First-principles data

When orthorhombic Ru₂CuNi in Pmm2, No. 25 is calculated with MS1, the density of states within about 0.2 eV of the Fermi level is 0.874 states/eV per atom and the mean Fermi velocity is 3.526 10⁵ m/s.
When cubic Sr₆ZrO₈ in Fm3̄m, No. 225 (+3% uniaxial strain along [111]) is calculated with HSE06 hybrid DFT, the calculated smallest direct gap is 5.159 eV.
When rhombohedral V₃Fe₅ in R32, No. 155 (on the lattice of Mn3Fe5) is calculated with r2SCAN meta-GGA (remark: doubtful; without LO-TO splitting), the highest zone-center phonon frequency is 269 cm⁻¹.
When SiCO4 in P1 is calculated with N12 (remark: doubtful: it includes the strain energy of another functional's geometry), the formation energy is -1.88 eV per atom.
When tetragonal TiZrCu₂ in P4mm, No. 99 is calculated with HSE06 hybrid DFT, the lowest optical phonon at the zone centre (negative if imaginary) is 153.6 cm⁻¹.
When monoclinic CaInO₂Cl in C2/m, No. 12 is calculated with revM11, the calculated band gap is 9.77 eV.
We ran SCAN+rVV10 on monoclinic Tl₂SnZn₂Te₄ in C2/m, No. 12 (remark: doubtful: it includes the strain energy of another functional's geometry) and found that its formation energy is -0.28 eV per atom.
When monoclinic La₄Ga₂Si₃Ge₃ in C2, No. 5 is calculated with DFT (PBEsol) (remark: without LO-TO splitting), the highest zone-center phonon frequency is 413 cm⁻¹.
When hexagonal Ni₃In₂Sn in P6/mmm, No. 191 is calculated with DFT (PBEsol), the density of states within about 0.2 eV of the Fermi level is 0.556 states/eV per atom, the shear modulus (Hill average) is 55.42 GPa, the Young's modulus (Hill average) is 144.8 GPa, the elastic constant C11 is 209.7 GPa, the elastic constant C12 is 113.2 GPa and the elastic constant C13 is 63.72 GPa.
When CaAuAs in Amm2 is calculated with TM, the volume is 22.2 Å³ per atom.
When tetragonal Ge in I4/mmm, No. 139 is calculated with DFT (PBEsol), the volume is 24.2 Å³ per atom. In experiments on Ge (Fd-3m), the volume is 22.64 Å³/atom (298 K, diffraction).
When YTiSb in P4/nmm is calculated with HSE06 hybrid DFT (remark: without LO-TO splitting), the highest zone-center phonon frequency is 266 cm⁻¹.